Calculations on Ga₂AlPAs₂(100) surface (I4̄m2) (film 4.0 angstroms in thickness) with HSE06@PBE yield a calculated energy gap of 2.43 eV.

With HSEsol, we obtain for Sc₂InN₃ (P4/mmm) a calculated energy gap of 1.25 eV.

With r2SCAN0, we obtain for calcium cyanamide (C2/m) a calculated energy gap of 5.76 eV.

With r²SCAN, we obtain for a (112̄0) slab of CoNiSi₄ (t_film ≈ 9 Å, surface ∥ parent {110}_cubic) a calculated energy gap of 0.00 eV.

Calculations on a (110) slab of AuInSn (~9 Å thick, outermost In replaced by Bi) with WC yield a calculated energy gap of 0.00 eV.

With HSE06@PBE, we obtain for ordered Ga₀.₅Al₀.₅N(112̄0) surface (R3m) (film 4.7 angstroms in thickness) a calculated energy gap of 2.50 eV.

With HSE06@PBE, we obtain for wurtzite germanium carbide(101̄0) surface (P6₃mc) (hydrogen-terminated film, 16.9 Å thick) a calculated energy gap of 3.35 eV.

Calculations on the (010) surface of WMo (Cmmm) (18.0 Å film) with optB88-vdW yield a calculated energy gap of 0.00 eV.

With TPSS, we obtain for Ba2GaVO6 (Fm-3m) a calculated energy gap of 1.56 eV.

Experiment gives bulk TlI (Cmcm) a band gap of 2.8 eV. Calculations on a sheet of TlI (Cmcm) (3 layers) with LDA yield a calculated energy gap of 2.09 eV.

With HSE06, we obtain for Co3Se4 (C2/m) a calculated energy gap of 0.00 eV.

With WC, we obtain for Sc₃GaBAlN₆ (Cm) a calculated energy gap of 1.86 eV.

When bulk BaSnS2 (monoclinic, P21/c) is measured, the band gap is 2.4 eV. Calculations on BaSnS₂(010) surface (P2₁/c) (film 18.1 angstroms in thickness) with HSE06@PBE yield a calculated energy gap of 2.51 eV.

When TiO2 (C2/m) is measured, the band gap is 3.0 eV (TiO2 (B), n-type). Calculations on bronze-phase titania with LDA yield a calculated energy gap of 2.84 eV.

With WC, we obtain for ScInGaAlO₆ (R3) a calculated energy gap of 3.02 eV.

When WMoS4 (alloy, P63/mmc) is measured, the optical gap is 1.87 eV (1 layer, reflectance contrast at room temperature). With HSE06, we obtain for a sheet of WMoS4 (Pmma) (1 layer) a calculated energy gap of 2.34 eV.

In the lab, GaF3 (R-3c) shows a band gap of 9.8 eV. Calculations on alpha-gallium trifluoride with HSE06@PBE yield a calculated energy gap of 7.01 eV.

Experiment gives bulk LaLuO3 (perovskite, Pnma) an optical gap of 5.6 eV. With PBE0@PBE, we obtain for lanthanum lutetium oxide(112̄0) surface (P3m1) (film 5.6 angstroms in thickness) a calculated energy gap of 4.87 eV.

Measurements on In0.5Al0.5N (alloy, wurtzite, P63mc) find an optical gap of 2.56 eV (film, sputtered on sapphire, degenerate n-type 10^20-10^21 cm-3, Burstein-Moss shifted). With PBE, we obtain for ordered In₀.₅Al₀.₅N (I4̄2d) a calculated energy gap of 1.51 eV.

Calculations on the (101) surface of TaP4 (P4/mmm) (5.4 Å film) with PBEsol yield a calculated energy gap of 0.00 eV.

Calculations on CsRbPtCl₆(110) surface (F4̄3m) (film 7.4 angstroms in thickness) with HSE06@PBE yield a calculated energy gap of 3.58 eV.

Measurements on bulk PbF2 (cubic, Fm-3m) find a band gap of 5.0 eV. With PBE, we obtain for α-lead(II) fluoride(010) surface (Pnma) (film 7.8 angstroms in thickness) a calculated energy gap of 4.40 eV.

With PBE, we obtain for the (010) surface of Li2AgCl3 (Immm) (13.1 Å film) a calculated energy gap of 2.83 eV.

With HSE06@PBE, we obtain for the (110) surface plane of strontiofluorite (strontium fluoride) (film 12.2 angstroms in thickness) a calculated energy gap of 7.47 eV.